BaMnO4 (Pnma): calculated and measured properties

### Volume
| source | value | notes |
|---|---|---|
| HSE06 | 15.45 Å³/atom | calculated |
| r2SCAN | 15.18 Å³/atom | calculated |
| r2SCAN+rVV10 | 14.84 Å³/atom | calculated |
| r2SCANh | 15.17 Å³/atom | calculated |
| measured | 15.10 Å³/atom | diffraction |

### Density
| source | value | notes |
|---|---|---|
| HSE06 | 4.59 g/cm³ | calculated |
| r2SCAN | 4.67 g/cm³ | calculated |
| r2SCAN+rVV10 | 4.78 g/cm³ | calculated |
| r2SCANh | 4.68 g/cm³ | calculated |
| measured | 4.85 g/cm³ | 298 K |
| measured | 4.851 g/cm³ | - |

### Formation energy
| source | value | notes |
|---|---|---|
| HSE06 | -1.775 eV/atom | calculated |
| r2SCAN+rVV10 | -2.257 eV/atom | calculated |
| r2SCAN | -2.207 eV/atom | calculated |
| r2SCANh | -2.053 eV/atom | calculated |
| measured | -282 kcal/mol, or -2.04 eV/atom | formation enthalpy |